Crystal  Space group  Case  Functional  Result  experiment
hexagonal Ti<sub>5</sub>Nb  P6/mmm  -  MACE-MPA-0 (machine-learned potential)  formation enthalpy 0.05 eV per atom  -
MgSn4Se5  I4/m  -  SOGGA  G<sub>Hill</sub> 27.49 GPa; Young's modulus (Voigt–Reuss–Hill average) 70.88 GPa; C11 126.7 GPa; C12 32.42 GPa; C13 13.28 GPa; C33 133.5 GPa  -
HfTaC2  R-3m  -1% biaxial strain in the (10-10) plane  PBEsol  volume per atom 11.4 Å^3/atom  -
post-perovskite Ga<sub>2</sub>O<sub>3</sub>  -  -  RPA@r2SCAN  formation enthalpy -1.86 eV per atom  Ga2O3 (C2/m): formation enthalpy -1089 kJ/mol (298 K, Kubaschewski thermochemical tables)